Computed values

r²SCAN+rVV10 predicts that the molybdenum nitride MoN2 in P-6m2 has a calculated direct band gap of 1.33 eV. r²SCAN gives Cd-doped (10^16.65 cm⁻³) InSe alloyed with 10% GaSe and grown at 650 °C with an anion share of 0.75 a log10 of the p-type carrier density in 1/cm³ of 16.59, a solid solubility as log10(atoms/cm³) of 18.14 and a chemical potential excess over saturation of -0.331 eV. In the lab, Li2CdSnSe4 (orthorhombic) shows a density of 4.511 g/cm³ (calculated from X-ray cell). r²SCAN+rVV10 gives the lithium cadmium tin selenide Li2CdSnSe4 in Pmn2_1 a calculated density of 4.51 g/cm3, an energy relative to competing phases of -20 meV per atom and a cohesive energy per atom of 3.27 eV/atom. When SiO2 (phase not stated) is measured, the band gap is 9.0 eV (300 K). DD-r²SCANH predicts that pure-silica chabazite (SiO2) has a calculated bandgap energy of 11.6 eV. DFT (PBE) gives the (0001) surface of SrAgAs in P63/mmc a γ_surf of 0.8 J/m2. r2SCAN meta-GGA gives the strontium erbium rhodium oxide Sr3ErRhO6 in R-3c a calculated density of 6.74 g/cm3 and an energy relative to competing phases of -64 meV per atom. a learned potential, on a structure that the potential relaxed and DFT didn't predicts that intermetallic IrAuBe2 in Fm-3m has a mean atomic volume of the structure optimised with a machine-learned potential and not with DFT of 11.33 Å^3/atom, a formation energy from a machine-learning potential on its own relaxed structure without DFT relaxation of -0.333 eV/atom and an energy relative to competing phases from a machine-learning potential, on a geometry optimized with the potential but not with DFT of 121 meV per atom. an estimate of Eu²⁺'s light (r²SCAN+U ΔSCF and a learned potential's force constants) predicts that RbKGeF6 in F-43m has a predicted full width at half maximum of Eu²⁺ emission at room temperature of 144 meV.